| Crystal | Space group | System | Functional | Remark | Result | expt. |
|---|---|---|---|---|---|---|
| tungsten triselenide | #129 | - | PET-OMAD-S (machine-learned potential) | doubtful: it relaxed to a cell whose proportions differ from the given one's by over 8% | lowest optical phonon frequency at Γ (imaginary shown as negative) -57.54 cm-1 | - |
| Zn5Mg3S7Se | #156 | - | PET-OMat-S (machine-learned potential) | - | lowest optical phonon frequency at Γ (imaginary shown as negative) 26.25 cm-1 | - |
| SiGe | #40 | +1.6% [100] uniaxial strain, lateral dimensions fixed | LDA | - | lowest optical phonon frequency at Γ (imaginary shown as negative) 73.68 cm-1 | - |
| omega-phase titanium | - | under biaxial strain of +0.8% in the (11-20) plane | EAM (force field) | - | lowest optical phonon frequency at Γ (imaginary shown as negative) -86.17 cm-1 | - |
| Cd4Se3S | #215 | - | r2SCAN+D4 | - | lowest optical phonon frequency at Γ (imaginary shown as negative) 43.65 cm-1 | - |
| ZnCdMgO3 | #156 | biaxially strained by +1% in the (0001) plane, cell otherwise fixed | PBEsol | - | lowest optical phonon frequency at Γ (imaginary shown as negative) 35.13 cm-1 | - |
| BiSbCl3I3 | #143 | - | MACE-MPA-0+D3(BJ) (machine-learned potential) | - | lowest optical phonon frequency at Γ (imaginary shown as negative) 40.72 cm-1 | - |
| low cristobalite (silicon(IV) oxide) | - | uniaxially strained by -1% along [001] | PBE | - | lowest optical phonon frequency at Γ (imaginary shown as negative) 47.84 cm-1; mean high-frequency relative permittivity 2.234 | unstrained SiO2 (P41212): electronic permittivity 2.2 (along c) |
| ZnHgSe2 | #160 | under biaxial strain of -2% in the (0001) plane | PBEsol | - | lowest optical phonon frequency at Γ (imaginary shown as negative) 29.48 cm-1 | - |
| SnCd6AlZr10 | #162 | - | SevenNet-l3i5 (machine-learned potential) | - | lowest optical phonon frequency at Γ (imaginary shown as negative) 13.60 cm-1 | - |
| sodium metabismuthate | #161 | in the NaNbO3 lattice | PBEsol | - | lowest optical phonon frequency at Γ (imaginary shown as negative) 163.0 cm-1 | - |
| 4H-carborundum | - | under biaxial strain of +1% in the (0001) plane | non-SCC DFTB (tight binding) | - | lowest optical phonon frequency at Γ (imaginary shown as negative) 198.9 cm-1 | - |
| anatase hafnium(IV) oxide | - | under biaxial strain of -0.5% in the (001) plane | r2SCAN | - | lowest optical phonon frequency at Γ (imaginary shown as negative) 121.8 cm-1 | - |
| rhombohedral Sb | R-3m | -2.4% biaxial strain in the (0001) plane | PBE+D3 | - | lowest optical phonon frequency at Γ (imaginary shown as negative) 116.7 cm-1 | - |
| CdCaI4 | #10 | - | PBE+D3(BJ) | - | lowest optical phonon frequency at Γ (imaginary shown as negative) 41.55 cm-1 | - |
| Al4Se3S | P3m1 | - | PBE+D3(BJ) | - | lowest optical phonon frequency at Γ (imaginary shown as negative) 22.19 cm-1; mean high-frequency relative permittivity 6.612 | - |
| PbCu4P10 | #160 | - | MACE-MPA-0 (machine-learned potential) | - | lowest optical phonon frequency at Γ (imaginary shown as negative) 34.83 cm-1 | - |
| SbVC2 | #160 | - | LDA | - | lowest optical phonon frequency at Γ (imaginary shown as negative) 96.93 cm-1 | - |
| BaCsClI2 | #47 | - | PET-OMAD-S (machine-learned potential) | - | lowest optical phonon frequency at Γ (imaginary shown as negative) -49.11 cm-1 | - |
| yttrium monoaluminate | #167 | uniaxially strained by -2.4% along [0001] | PBEsol | - | lowest optical phonon frequency at Γ (imaginary shown as negative) 69.25 cm-1 | - |
| Ga2La | #191 | in the LaCu2 lattice | PBE | - | lowest optical phonon frequency at Γ (imaginary shown as negative) 58.27 cm-1 | - |
| BiSbTe2 | #156 | - | MACE-MPA-0+D3(BJ) (machine-learned potential) | - | lowest optical phonon frequency at Γ (imaginary shown as negative) 21.39 cm-1 | - |
| Al8CoY2 | #123 | - | PBE | - | lowest optical phonon frequency at Γ (imaginary shown as negative) 108.7 cm-1 | - |
| TaTlLiP3 | #40 | - | PET-MAD-S 1.6 (machine-learned potential) | - | lowest optical phonon frequency at Γ (imaginary shown as negative) -157.7 cm-1 | - |